| Formula | Symmetry | Case | expt. | Theory | Remark | Result |
|---|---|---|---|---|---|---|
| NbWTe4 | P-6m2 | - | - | optB86b-vdW | - | density of states N(E) averaged over approximately EF ± 0.2 eV 0.593 states/eV per atom |
| CaPbF4 | R-3m | +2% biaxial strain in the (0001) plane | - | DFT (PBEsol) | - | average volume per atom 15.5 Å³/atom |
| ordered Ba0.5Ca0.5Al4 | C2/m, no. 12 | - | - | PET-OMAD-S (machine-learned potential) | doubtful | average volume per atom 21.9 Å³/atom |
| SnGeSi2O8 | Pmmm, no. 47 | - | - | DFT (PBE) | - | CBM effective mass 0.30 m₀ |
| Ru (elemental ruthenium) | - | - | - | rev-vdW-DF2 | - | density of states N(E) averaged over approximately EF ± 0.2 eV 0.824 states/eV per atom; avg. Fermi velocity vF 6.410 10⁵ m/s |
| CdIn | P-6m2 | - | - | DFT (PBE) | - | D(EF) 0.484 states/eV per atom; avg. Fermi velocity vF 12.27 10⁵ m/s; energy relative to the Cmmm phase 14.12 meV/atom |
| SnSb2Te4 | - | two-dimensional (2D) nanosheet, -1.5% biaxial strain in its plane | - | DFT (PBEsol) | - | E_vac − E_CBM 4.05 eV |
| antifluorite dilithium oxide | - | at 12 GPa | Li2O (Fm-3m) at ambient pressure: volume 8.19 Å³/atom (diffraction) | DFT (PBEsol) | - | average volume per atom 7.5 Å³/atom |
| Ge2Ga2Se5 | P-3m1, no. 164 | at 4 GPa | - | rev-vdW-DF2 | - | unit-cell edge length a 3.776 Å; lattice parameter c 15.07 Å; ρ 6.064 g/cm^3; mean nearest-neighbour distance 2.617 Å; shortest Ga–X distance (X in the first shell) 2.498 Å; longest Ga–neighbour distance in the first coordination sphere 2.792 Å |
| CdPbS2O6 | Pm, no. 6 | +3% uniaxial strain along [001] | - | DFT (PBEsol) | - | average volume per atom 13.6 Å³/atom |
| tetragonal zinc(II) fluoride | - | +0.8% uniaxial strain along [100] | unstrained ZnF2 (P42/mnm): volume 11.56 Å³/atom (diffraction) | DFT (PBEsol) | - | average volume per atom 11.7 Å³/atom |
| Ti2LaKO6 | P4/mmm, no. 123 | -1.5% biaxial strain in the (100) plane | - | DFT-LDA | - | average volume per atom 11.3 Å³/atom |